Simulation summary

Ba<sub>2</sub>NbO<sub>4</sub> [I4/mmm] by r²SCAN → V/N 16.1 Å^3/atom
Cu3In2AlSe6 [C2] by HSE → ΔE<sub>f</sub> -0.66 eV/atom
spinel ZnGa2O4 [Fd-3m] by derived from HSE06, and from the Bethe-Salpeter equation (on r2SCAN's bands, from G0W0's gap), with any spin-orbit correction → first bright exciton energy with spin-orbit correction 5.07 eV
Lu<sub>6</sub>Mn<sub>23</sub> [Fm-3m] by r²SCAN → elastic shear modulus 66 GPa, tensile modulus 152 GPa
thallium arsenic selenide [Cm] by r2SCAN+rVV10 → V/N 30.7 Å^3/atom [measured: Tl3AsSe3 (R3m): volume 28.50 Å³/atom (diffraction)]
Ag<sub>3</sub>SbSe<sub>2</sub>S<sub>2</sub> [C2] by HSE → computed VBM–CBM gap 0.97 eV
sodium orthostannate [P-1] by the Bethe-Salpeter equation for an X-ray absorption spectrum (on r2SCAN's bands) (remark: at one of O's 4 sites) → O K-edge XANES first-peak cross section (BSE) 1.14 Mb
Hf<sub>6</sub>CO [P-31c] by r²SCAN → bulk resistivity at room temperature 60.9 μΩ-cm
Ag2HgGeTeS3 [P1] by r2SCAN+rVV10 → ΔE<sub>f</sub> -0.22 eV/atom
CuCrO4 [P-1] by Boltzmann equation in r2SCAN+U → κ<sub>C</sub>/(κ<sub>P</sub> + κ<sub>C</sub>) at room temperature (r2SCAN+U phonon BTE) 6.34 %, mean phonon Γ/ω at room temperature (r2SCAN+U BTE) 2.33 %
tellurium pentoxide [P2<sub>1</sub>] by r²SCAN → elastic shear modulus 45 GPa, tensile modulus 106 GPa
Na<sub>2</sub>CuFeO<sub>4</sub> [P2/m] by HSE → ΔE<sub>f</sub> -1.31 eV/atom
NaMg<sub>4</sub>Sn<sub>2</sub> [P4<sub>2</sub>/mnm] by Eliashberg theory (on r2SCAN's linear response, with PBEsol's spin-orbit correction) → r2SCAN λ⟨ω²⟩ with spin-orbit correction where applied 90 meV², logarithmic average phonon frequency ω<sub>log</sub> in r2SCAN, including any spin-orbit correction 8.9 meV
LaIrO<sub>4</sub> [P2<sub>1</sub>/c] by r2SCAN+DMFT at 600 K → sensitivity of the electrical resistivity to a factor-of-ten decrease in the assumed scattering rate 29 %, electronic contribution to the thermal conductivity of the paramagnetic phase at 600 K (DMFT) 3.1 W m-1 K-1
Sr<sub>2</sub>RhC<sub>2</sub> [P-3m1] by r²SCAN → ΔE<sub>f</sub> -0.29 eV/atom
pyrochlore Hg<sub>2</sub>Nb<sub>2</sub>O<sub>7</sub>(331) surface by r²SCAN → E<sub>surf</sub> 0.94 J m-2
Sr<sub>3</sub>Ir<sub>2</sub>O<sub>7</sub> [P2/c] by time-dependent r2SCAN → main peak position of the TDDFT energy-loss function 32.3 eV
Sc<sub>4</sub>Zn [I4/mmm] by r²SCAN → avg. imaginary dielectric constant from band-to-band transitions (800–2500 nm) 30.1, average C<sub>abs</sub>/V of a small sphere in water (λ = 700–1350 nm) 8.2 μm² per μm³, average C<sub>abs</sub>/V of a small sphere in water (λ = 400–700 nm) 21.0 μm² per μm³
TiSn<sub>7</sub>O<sub>16</sub> [Immm] by Boltzmann equation in r2SCAN → κ<sub>L</sub> anisotropy (max/min) at room temperature from the r²SCAN phonon BTE 1.14, worst-direction phonon thermal conductivity k<sub>ph</sub> at room temperature (Boltzmann transport, r2SCAN) 21.74 W m-1 K-1, average phonon linewidth-to-frequency ratio at room temperature from the Boltzmann transport equation with r2SCAN 1.01 %, directionally averaged lattice contribution to the thermal conductivity at room temperature (DFT, r2SCAN) 23.47 W m-1 K-1
Cu<sub>2</sub>ZnSiTeSe<sub>3</sub> [Cm] by DD-RSH-CAM with spin-orbit coupling → computed VBM–CBM gap 1.62 eV
Y<sub>2</sub>CuGe<sub>4</sub>O<sub>12</sub> [P-1] by r2SCAN+U → elastic shear modulus 44 GPa, tensile modulus 115 GPa
AcCuOS [P4/nmm] by Boltzmann equation in r2SCAN → average phonon linewidth-to-frequency ratio at room temperature from the Boltzmann transport equation with r2SCAN 20.69 %
beta-niobium subnitride by GGA-PBEsol → elastic shear modulus 140 GPa, tensile modulus 360 GPa
YNi5B2 [Immm], (100) surface, no spin by r²SCAN → work function φ 4.12 eV
Hg2BeTe3 [Cc] by r²SCAN → D<sub>calc</sub> 7.21 g/cc, energy above the convex hull of competing phases 23 meV per atom, cohesive energy 2.19 eV/atom
NdTeF [P4/nmm] by perturbation theory for the dielectric response (r2SCAN) → high-frequency dielectric constant ε<sub>∞</sub> used in the polaron model 7.96
hexagonal antiperovskite Ba<sub>3</sub>BiN, temperature: 600, carriers: holes, doping: 19 by r2SCAN's bands with HSE06's correction to the gap (with spin-orbit coupling) → computed band-gap energy (incl. SOC) 1.09 eV
Gd<sub>3</sub>GaO(101) surface [Pnma] by r²SCAN → E<sub>surf</sub> 1.10 J m-2
La<sub>3</sub>IrSn [Pnma] by r2SCAN, for the best-conducting or the mean polarisation (remark: above a zero of ε1 at 0.17 eV that is too damped to count) → energy of the first plasmon for the polarisation of highest conductivity or averaged over polarisations 12.15 eV
stannite Cu<sub>2</sub>HgGeTe<sub>4</sub> [I-42m] by r²SCAN (remark: without scattering by electrons) → BTE-calculated LTC along the a axis at room temperature using r2SCAN 2.85 W m-1 K-1, lattice contribution to the thermal conductivity along b at room temperature (Boltzmann transport, r2SCAN meta-GGA) 2.85 W m-1 K-1, lattice thermal conductivity along the c axis at room temperature (BTE, r2SCAN) 2.27 W m-1 K-1, directionally averaged lattice thermal conductivity κ<sub>l</sub> at room temperature for a monoisotopic composition (Peierls–Boltzmann equation, r2SCAN) 2.68 W m-1 K-1, lattice thermal conductivity along the most conductive direction at room temperature (BTE, r2SCAN) 2.85 W m-1 K-1
InAsSe [Cmc2<sub>1</sub>], donors: 5, acceptors: 5, bias: 0.3 by Kwant, on bands from HSE06 with spin-orbit coupling (remark: for an indirect gap, without phonons) → tunnel current density J<sub>tun</sub> at a reverse voltage of 0.3 V 0.63 log₁₀ of A/cm², zero-bias specific tunnel resistance 1.7 log₁₀ of Ω cm², J<sub>peak</sub> (forward tunnelling) -4 log₁₀ of A/cm²
Ag<sub>2</sub>HgSnTeSe<sub>3</sub> [Cm] by r²SCAN → ΔE<sub>f</sub> -0.26 eV/atom